Q: What does DFT (LDA) give for Mg1 Pb1 Se1 Te1 (space group #160)?
A: The bulk modulus is 56 GPa.

Q: What does SevenNet-l3i5 (machine-learned potential) give for Al1 As3 Ga2 In1 Sb1 (space group #8)?
A: The bulk modulus is 53 GPa.

Task: estimate the PET-OMat-S (machine-learned potential) result for ZrSiC2 (space group R3m) (remark: doubtful: the cell is unstable against strain in DFT).
Answer: bulk modulus 153 GPa

Task: estimate the GFN1-xTB (tight binding) result for Mo3 S6 Se2 Ta1 (space group #6).
Answer: bulk modulus 53 GPa

Task: estimate the PET-OMat-S (machine-learned potential) result for MoSi3C4 (space group P-43m) (remark: not the ground state).
Answer: bulk modulus 195 GPa

Q: What does DFT-PBE give for rock-salt stannous telluride (space group #225)?
A: The bulk modulus is 41 GPa.
In the lab, it shows a bulk modulus of 37.8 GPa (isotropic average of measured elastic constants).

Q: What does MACE-MPA-0 (machine-learned potential) give for Cs1 Er1 S1 Se3 (space group #39) (remark: not the ground state)?
A: The bulk modulus is 38 GPa.

Task: estimate the PET-OMat-S+D3(BJ) (machine-learned potential) result for yttrium scandium aluminum nitride (Y2ScAlN4) (space group #139).
Answer: bulk modulus 175 GPa

Q: What does PBE+D3 give for calcium cadmium chloride (CaCdCl4) (space group #12)?
A: The bulk modulus is 21 GPa.

Task: estimate the DFT-PBE result for ordered HgTe0.75Se0.25 (space group #215).
Answer: bulk modulus 36 GPa

Q: What does rigid-ion Morse (force field) give for Ge1 O16 Si6 Sn1 (space group #5)?
A: The bulk modulus is 8 GPa.

Task: estimate the DFT-PBEsol result for normal spinel magnesium orthostannate (space group #227).
Answer: bulk modulus 152 GPa

Task: estimate the DFT-PBEsol result for scandium aluminum nitride (Sc2AlN3) (space group #71).
Answer: bulk modulus 222 GPa

Q: What does MACE-MPA-0 (machine-learned potential) give for C1 Ga2 O1 (space group #160)?
A: The bulk modulus is 122 GPa.

Q: What does MACE-MPA-0 (machine-learned potential) give for In2AlP2Sb (space group Imm2)?
A: The bulk modulus is 62 GPa.

Task: estimate the PET-MAD-S 1.6 (machine-learned potential) result for In2GaAl3P6 (space group Cm).
Answer: bulk modulus 74 GPa

Task: estimate the PET-OMat-S (machine-learned potential) result for Zr2VN3 (space group P-3m1).
Answer: bulk modulus 235 GPa

Task: estimate the rigid-ion Morse (force field) result for ordered Sn0.5Si0.5O2 (space group #30) (remark: doubtful: it relaxed to a cell whose proportions differ from the given one's by over 8%).
Answer: bulk modulus 176 GPa

Task: estimate the PET-MAD-S 1.6 (machine-learned potential) result for C1 Ge3 Si2 (space group #44).
Answer: bulk modulus 102 GPa

Task: estimate the SevenNet-l3i5 (machine-learned potential) result for potassium rubidium mercury oxide (KRb3Hg2O4) (space group #38).
Answer: bulk modulus 22 GPa

Task: estimate the GFN1-xTB (tight binding) result for indium aluminum gallium nitride (In3AlGa2N6) (space group #157).
Answer: bulk modulus 85 GPa

Q: What does GFN1-xTB (tight binding) give for indium gallium aluminum phosphide (InGaAl4P6) (space group #156)?
A: The bulk modulus is 70 GPa.

Task: estimate the PET-OMat-S (machine-learned potential) result for CoNiRuSi6 (space group Imm2).
Answer: bulk modulus 163 GPa

Q: What does PET-OMat-S (machine-learned potential) give for chromium tungsten molybdenum oxide (CrWMo2O12) (space group #1)?
A: The bulk modulus is 65 GPa.

Task: estimate the DFT-PBE result for ordered Mg0.75Zn0.25O (space group #221).
Answer: bulk modulus 156 GPa

Task: estimate the PET-MAD-S 1.6 (machine-learned potential) result for rock-salt CaSe (space group Fm-3m).
Answer: bulk modulus 51 GPa
In the lab, it shows a bulk modulus of 51 GPa (equation of state).

Task: estimate the DFT-PBEsol result for Lu2VAsO8 (space group I-4m2).
Answer: bulk modulus 146 GPa

Q: What does PET-OMat-S+D3(BJ) (machine-learned potential) give for ordered Ge1.5Si1.5N4 (space group #9)?
A: The bulk modulus is 193 GPa.

Q: What does DFT-PBE give for ordered Cd0.8Zn0.2Te (space group #44)?
A: The bulk modulus is 36 GPa.

Q: What does DFT-PBEsol give for yttrium scandium indium nitride (Y2Sc2InN5) (space group #12)?
A: The bulk modulus is 183 GPa.

Q: What does DFT-r2SCAN give for Nb3Bi (space group Pm-3n)?
A: The bulk modulus is 168 GPa.

Q: What does AM05 give for 3C-SiC (space group F-43m)?
A: The bulk modulus is 221 GPa.
In experiments on it, the bulk modulus is 210 GPa (cubic, polycrystal, 293 K).